Simulation summary

Task: estimate the LAK result for TiGeO4 (space group Pnc2) (remark: doubtful).
Answer: m$_h$* (harmonic average over directions) 2.128 m_0

Task: estimate the r2SCAN+rVV10 result for Ga$_2$InN$_3$ (space group P6$_3$/mcm, #193) (remark: doubtful).
Answer: m$_h$* (harmonic average over directions) 2.275 m_0

Q: What does revTPSS give for HfLaNO$_2$ (space group Pmma, #51) (under 3 GPa pressure)?
A: The m$_h$* (harmonic average over directions) is 0.575 m_0.

Q: What does r²SCAN give for BiSbSe$_4$ (space group Cmcm, #63)?
A: The m$_h$* (harmonic average over directions) is 0.883 m_0.

Task: estimate the rev-vdW-DF2 result for Al$_3$GaIn$_2$N$_4$P$_2$ (space group P1, #1) (biaxially strained by +3.6% in the (001) plane).
Answer: m$_h$* (harmonic average over directions) 0.303 m_0

Task: estimate the r²SCAN result for Li4LaNbN4 (space group P2/m).
Answer: m$_h$* (harmonic average over directions) 0.534 m_0

Task: estimate the LAK result for Fe2P-type barium dichloride (uniaxial strain ∥ [11$\bar{2}$0]: -0.5%).
Answer: m$_h$* (harmonic average over directions) 1.206 m_0

Task: estimate the PBEsol result for InO$_6$TlZr$_2$ (space group Amm2, #38) (remark: doubtful).
Answer: m$_h$* (harmonic average over directions) 0.959 m_0

Q: What does r2SCAN+D4 give for ClCuFH (space group R3m, #160) (under biaxial strain of +2% in the (0001) plane, other dimensions fixed) (remark: doubtful)?
A: The m$_h$* (harmonic average over directions) is 0.962 m_0.

Task: estimate the PBEsol result for Cd$_2$MgTe$_5$Zn$_2$ (space group Imm2, #44) (biaxially strained by +2% in the (001) plane).
Answer: m$_h$* (harmonic average over directions) 0.210 m_0, ΔE vs. the undeformed cell 3.376 meV atom⁻¹ and average in-plane stress (tensile positive) 0.887 GPa

Q: What does PBE give for AlInN$_3$Sc (space group C2/c, #15)?
A: The m$_h$* (harmonic average over directions) is 0.553 m_0 and the energy relative to the Imm2 ordering is 1.428 meV atom⁻¹.

Q: What does PBEsol give for GeHfO$_{14}$Sc$_4$Si$_2$ (space group Cm, #8) (remark: doubtful)?
A: The m$_h$* (harmonic average over directions) is 3.815 m_0.

Q: What does LAK give for Ba$_2$O$_6$SnTi (space group P4/mmm, #123) (remark: doubtful)?
A: The m$_h$* (harmonic average over directions) is 1.335 m_0.

Task: estimate the PBEsol+U result for HfO$_8$Ti$_2$Zr (space group P2, #3) (remark: doubtful).
Answer: m$_h$* (harmonic average over directions) 1.696 m_0

Task: estimate the PBE+D3(BJ) result for aluminium trichloride (space group C2/m, #12) (under 1 GPa pressure).
Answer: m$_h$* (harmonic average over directions) 1.454 m_0

Task: estimate the GFN1-xTB (tight binding) result for 3R-MoS2 (space group R3m) (+2.25% shear strain between [0001] and [11-20]) (remark: doubtful: it relaxed to a cell whose proportions differ from the given one's by over 8%).
Answer: m$_h$* (harmonic average over directions) 0.990 m_0, ΔE vs. the undeformed cell 0.252 meV atom⁻¹ and shearing stress 0.194 GPa
When unstrained MoS2 (2H, P63/mmc) is measured, the hole mass is 0.8 m_e (in the basal plane, 20 K, ARPES).

Task: estimate the revPBE+D3(BJ) result for AlCdInO$_4$ (space group R3m, #160) (uniaxial strain ∥ [0001]: +2%).
Answer: m$_h$* (harmonic average over directions) 2.759 m_0

Q: What does PBEsol give for Ta3NbO10 (space group Pmm2) (-1% biaxial strain in the (100) plane)?
A: The m$_h$* (harmonic average over directions) is 1.775 m_0, the ΔE vs. the undeformed cell is 4.473 meV atom⁻¹ and the average in-plane stress (tensile positive) is -5.972 GPa.

Task: estimate the PBEsol result for K$_2$O$_7$Zn$_6$ (space group P4$_2$/mnm, #136) (biaxially strained by -2.4% in the (001) plane) (remark: doubtful).
Answer: m$_h$* (harmonic average over directions) 1.147 m_0

Task: estimate the GLLB-SC result for ordered AlSe$_{0.625}$S$_{0.375}$ (space group Pm, #6) (biaxially strained by +2.4% in the (001) plane).
Answer: m$_h$* (harmonic average over directions) 0.551 m_0

Task: estimate the WC result for ordered AlP$_{0.75}$Sb$_{0.25}$ (space group Cm, #8) ([010], [001] shear strain component = +2.4%).
Answer: m$_h$* (harmonic average over directions) 0.275 m_0, ΔE vs. the undeformed cell 1.782 meV atom⁻¹ and shearing stress 1.046 GPa

Q: What does LDA give for ordered Mg$_{0.8}$Hg$_{0.2}$O (space group Immm, #71) (remark: doubtful)?
A: The m$_h$* (harmonic average over directions) is 2.122 m_0.

Q: What does revPBE+D3(BJ) give for ordered Ga$_{0.5}$Al$_{0.5}$N (space group P3m1, #156) (biaxially strained by -3% in the (0001) plane)?
A: The m$_h$* (harmonic average over directions) is 0.681 m_0.

Task: estimate the PW91 result for CaO$_6$SnZr$_2$ (space group P4/mmm, #123) (remark: doubtful).
Answer: m$_h$* (harmonic average over directions) 1.562 m_0